Computed values

r2SCAN meta-GGA predicts that BaSrCa2 (Cm) has a mean Bader basin volume V_Bader of Ba of 47.2 Å3, a mean Bader basin volume V_Bader of Sr of 40.2 Å3 and a mean Bader basin volume V_Bader of Ca of 59.5 Å3.
r2SCAN meta-GGA gives KRa4F10 (I4/m) a net magnetization of 0.07 μB per atom.
r2SCAN+rVV10 gives C20H14N2O (P-1) a 2p orbital population per C atom (occupied states) of 2.8, a VBM-referenced center of mass of the occupied C 2p partial DOS of -4.78 eV, a 1s orbital population per H atom (occupied states) of 0.7, a VBM-referenced center of mass of the occupied H 1s partial DOS of -5.75 eV, a 2p orbital population per O atom (occupied states) of 4.6 and a VBM-referenced center of mass of the occupied O 2p partial DOS of -3.45 eV.
r2SCAN meta-GGA predicts that Ca2Rh4GeP3 (P-4m2) has a mean Bader basin volume V_Bader of Ca of 12.5 Å3, a mean Bader basin volume V_Bader of Rh of 18.2 Å3, a mean Bader basin volume V_Bader of Ge of 14.9 Å3 and a mean Bader basin volume V_Bader of P of 16.8 Å3.
r2SCAN+rVV10 gives Bi3GaTe6 (Cmc21) a Vzz(Ga) of -3.38 ×10²¹ V/m², an EFG asymmetry parameter η at the Ga site of 0.20, a magnitude of CQ(Ga) of 14.0 MHz and a max. NQR freq. (Ga) of 7.03 MHz.
r2SCAN+rVV10 shifted to the HSE06 gap gives C16H12N2O3 (P-1) a refractive index extrapolated to infinite wavelength of 1.89, a clamped-ion dielectric permittivity ε(∞) of 3.56, a refractive index at a wavelength of 589 nm of 1.99, a Δn (long-wavelength limit) of 0.497, a birefringence Δn at 589 nm of 0.605 and an Abbe no. of 9.9.
r2SCAN+rVV10 predicts that the 119Sn Mössbauer spectrum of Na3NpSn2Te6 (C2/m) has a δ(Sn) relative to CaSnO3 or SnO2 of 3.26 mm/s, a quadrupole splitting (QS) at the Sn site of 0.07 mm/s, a Vzz(Sn) of -0.79 ×10²¹ V/m² and an EFG asymmetry parameter η at the Sn site of 0.24.
r2SCAN shifted to the HSE06 gap predicts that Ag3PoF7 (Cm) has a refractive index extrapolated to infinite wavelength of 1.77, a clamped-ion dielectric permittivity ε(∞) of 3.13, a refractive index at a wavelength of 589 nm of 1.81, a Δn (long-wavelength limit) of 0.035, a birefringence Δn at 589 nm of 0.044 and an Abbe no. of 27.
r2SCAN meta-GGA gives YTiIr2 (Fm-3m) an optical absorption per unit volume of a small spherical particle in water between 400 and 700 nm of 15 μm²/μm³ and an optical absorption per unit volume of a small spherical particle in water between 700 and 1350 nm of 4.8 μm²/μm³.
r2SCAN meta-GGA gives Mg3Au (P63cm) a DOS(EF) (with SOC) of 0.27 per eV per atom.
r2SCAN meta-GGA predicts that Sr3Ga4Al2 (C2/m) has an E_form of -0.47 eV atom⁻¹.
r2SCAN meta-GGA gives Ca2SnGeN4 (Pmn21) an electron band mass of 0.22 m_0.
r2SCAN+rVV10 gives MgIn2Se4 (I-42m) a V/N of 28.0 Å³ per atom.
r2SCAN meta-GGA predicts that Y2In2Al (C2/m) has an Im ε_inter at ħω = 0.5 eV of 71, an Im ε_inter at ħω = 0.75 eV of 38, an Im ε_inter at ħω = 1 eV of 28, an Im ε_inter at ħω = 1.25 eV of 22, an Im ε_inter at ħω = 1.5 eV of 19 and an Im ε_inter at ħω = 2 eV of 18.
r2SCAN+rVV10 predicts that NpSn2F8 (C2/m) has a 6d orbital population per Np atom (occupied states) of 1.1, a VBM-referenced center of mass of the occupied Np 6d partial DOS of -5.53 eV, a 5f orbital population per Np atom (occupied states) of 3.7, a VBM-referenced center of mass of the occupied Np 5f partial DOS of -0.91 eV, a 5s orbital population per Sn atom (occupied states) of 1.8 and a VBM-referenced center of mass of the occupied Sn 5s partial DOS of -3.56 eV.
r2SCAN meta-GGA gives NbRuB (Pmma) (remark: metallic, and in good metals electrons carry most of the heat) a bulk/shear modulus ratio of 1.97, a compressional wave velocity of 7.20 km s⁻¹, a shear wave velocity of 3.97 km s⁻¹, a mean acoustic wave velocity of 4.42 km s⁻¹, a θ_Debye of 572 K and a glass limit of κ_lat of 1.6 W m-1 K-1. In experiments on it, the Debye temperature is 468 K (from the low-temperature heat capacity).